Within GGA-PBEsol, wurtzite boron antimonide is found to have an ω_max(Γ) of the simulation cell of 618.1 cm^-1.
Within r²SCAN, monoclinic Ba2BiSbO6 is found to have an ω_max(Γ) of the simulation cell of 683.9 cm^-1 and a ΔH_mix relative to BaBiO3 (P-1) and BaSbO3 (P-1) of -139.5 meV/atom.
Within Stillinger-Weber (force field), ordered Zn0.25Hg0.75Se [Amm2] is found to have an ω_max(Γ) of the simulation cell of 319.9 cm^-1 and a ΔH_mix relative to HgSe (P42/mnm) and ZnSe (P42/mnm) of 7.603 meV/atom.
Within GGA-PBEsol, cubic antiperovskite Sr3GeO [Pm-3m] is found to have an ω_max(Γ) of the simulation cell of 359.3 cm^-1.
Within r²SCAN, CuInAl3GaO8 [R3m] is found to have an ω_max(Γ) of the simulation cell of 781.5 cm^-1 and a ΔH_mix relative to CuInAl4O8 (F-43m) and CuInGa4O8 (F-43m) of 2.509 meV/atom.
MgSiSe3 [R-3] was studied in r²SCAN, where its ω_max(Γ) of the simulation cell equals 393.0 cm^-1.
Within GGA-PBEsol, YPbGe [Pm] is found to have an ω_max(Γ) of the simulation cell of 186.6 cm^-1 and a ΔH_mix relative to YGe2 (Cmcm) and YPb2 (Cmcm) of 70.80 meV/atom.
ordered AgSbSe1.5S1.5 [Cm] was studied in r²SCAN, where its ω_max(Γ) of the simulation cell equals 363.5 cm^-1.
TaIrCoAl [R3m] (-3% biaxial strain in the (110) plane, other dimensions held) was studied in r²SCAN, where its ω_max(Γ) of the simulation cell equals 354.9 cm^-1, its highest spin magnetic moment among all atomic sites equals 1.591 μ_B, its energy relative to the unstrained structure equals 47.91 meV/atom and its average in-plane stress (tensile positive) equals -19.25 GPa.
ordered Mo0.5W0.5C [P-1] was studied in PET-OMat-S (machine-learned potential), where its ω_max(Γ) of the simulation cell equals 621.8 cm^-1 and its ΔH_mix relative to WC (Cmcm) and MoC (Cmcm) equals -6.635 meV/atom.
MnAl2Te4 [I-42m] (applied [001]–[110] shear of +1.12%) was studied in r²SCAN, where its ω_max(Γ) of the simulation cell equals 366.4 cm^-1, its highest spin magnetic moment among all atomic sites equals 4.487 μ_B, its energy relative to the unstrained structure equals 0.240 meV/atom and its shear stress τ equals 0.216 GPa.
In experiments on NiAl (Pm-3m), the Poisson's ratio is 0.31 (single crystal, aggregate average of measured single-crystal constants). B2 nickel monoaluminide was studied in r²SCAN, where its ω_max(Γ) of the simulation cell equals 366.0 cm^-1, its Poisson's ratio (Hill) equals 0.291, its polycrystalline longitudinal sound velocity equals 6.943 km s⁻¹, its shear sound speed (polycrystalline) equals 3.768 km s⁻¹ and its Debye temperature (elastic) equals 551.2 K.
ordered Zn0.5Hg0.5Se [P-4m2] was studied in GGA-PBEsol, where its ω_max(Γ) of the simulation cell equals 202.4 cm^-1 and its ΔH_mix relative to ZnSe (F-43m) and HgSe (F-43m) equals 16.68 meV/atom.
Within HSE, Cs2Li4Br5Cl [I-42m] is found to have an ω_max(Γ) of the simulation cell of 366.2 cm^-1 and a ΔH_mix relative to CsLi2Br3 (P-4m2) and CsLi2Cl3 (P-4m2) of -3.880 meV/atom.
Na2ZnSnSe2S2 [C2] was studied in r²SCAN, where its ω_max(Γ) of the simulation cell equals 328.5 cm^-1 and its ΔH_mix relative to Na2ZnSnS4 (I-42m) and Na2ZnSnSe4 (I-42m) equals 2.047 meV/atom.
sodium hydrogen difluoride (NaHF2) [R-3m] was studied in r²SCAN, where its ω_max(Γ) of the simulation cell equals 1437 cm^-1.